Simulation summary

- TlTeI3 (space group P21/c, No. 14): HSE06 atomic volume 47 Å³/atom
- TiCrAs2 (space group P-3m1): r²SCAN atomic volume 17 Å³/atom
- Nb2Sb4O11 (space group P-1, No. 2): r²SCAN atomic volume 15 Å³/atom
- Sn4Se3S (space group Pmn21): r2SCAN+rVV10 atomic volume 27 Å³/atom
- β-ruthenium tetraphosphide (space group P-1, No. 2): r2SCAN+rVV10 atomic volume 16 Å³/atom [observed: volume = 15.44 Å³/atom (diffraction)]
- Ca2Ni5Cu12 intermetallic (space group R-3m, No. 166): r²SCAN atomic volume 13 Å³/atom
- Y2TiN2 (space group R-3m): r²SCAN atomic volume 16 Å³/atom
- monoclinic dysprosium sesquioxide: r2SCAN+rVV10 atomic volume 14 Å³/atom [observed: Dy2O3 (Ia-3): volume = 15.01 Å³/atom (diffraction)]
- Cd2SeS (space group P3m1): r²SCAN atomic volume 27 Å³/atom
- Tm4PdTl intermetallic (space group F-43m, No. 216): r²SCAN atomic volume 26 Å³/atom
- calcium titanium oxide CaTi2O4 (space group Cmcm, No. 63): r2SCAN+rVV10 atomic volume 11 Å³/atom [observed: volume = 10.87 Å³/atom (diffraction)]
- copper gold sulfide CuAuS (space group Cmme, No. 67): HSEsol atomic volume 22 Å³/atom
- Cr3IrN (space group Pm-3m): r²SCAN atomic volume 12 Å³/atom
- copper cadmium gallium sulfide CuCd2GaS4 (space group I-4, No. 82): HSE06 atomic volume 22 Å³/atom
- InAsTe3 (space group P21/c, No. 14): r²SCAN atomic volume 35 Å³/atom
- Ti8C4N3 (space group C2/m, No. 12): r²SCAN atomic volume 10 Å³/atom
- W3Mo intermetallic (space group Fm-3m, No. 225): r²SCAN atomic volume 16 Å³/atom
- sulvanite Cu3NbS4 (space group P-43m): HSEsol atomic volume 20 Å³/atom [observed: volume = 20.80 Å³/atom (294 K, diffraction)]
- CdTi(BO3)2 (space group R-3): HSE06 atomic volume 10 Å³/atom
- Hg2Cd2ZnTe5 (space group I-4m2): r2SCAN+rVV10 atomic volume 33 Å³/atom
- AgCrSe2 (silver chromium diselenide) (space group R3m, No. 160): r²SCAN atomic volume 21 Å³/atom [observed: volume = 20.74 Å³/atom (300 K, diffraction)]
- thallium strontium selenide Tl2SrSe2 (space group P-3m1, No. 164): r²SCAN atomic volume 33 Å³/atom
- Cs2GeF6 (space group Fm-3m): r²SCAN atomic volume 20 Å³/atom [observed: volume = 20.18 Å³/atom (diffraction)]
- strontium tantalum oxide SrTa6O16 (space group Cm, No. 8): r2SCANh atomic volume 13 Å³/atom
- InAsSe (space group Pbam, No. 55): r2SCAN+rVV10 atomic volume 27 Å³/atom
- ThAuSi (space group P-6m2): r²SCAN atomic volume 22 Å³/atom [observed: volume = 21.81 Å³/atom (diffraction)]
- magnesium indium selenide Mg2In2Se5 (space group P-3m1, No. 164): r2SCAN+rVV10 atomic volume 26 Å³/atom
- shandite-type Pd3Pb2S2: r2SCAN+rVV10 atomic volume 20 Å³/atom
- Fe2O2(TeO3) (space group P21/c, No. 14): r2SCAN+U atomic volume 13 Å³/atom
- Zr2RhCu (space group P21/m): r2SCAN+rVV10 atomic volume 18 Å³/atom
- Na2ZrS3 (space group C2/m): r²SCAN atomic volume 21 Å³/atom
- cristobalite-type BAsO4 (space group I-4): r²SCAN atomic volume 11 Å³/atom [observed: volume = 11.26 Å³/atom (diffraction)]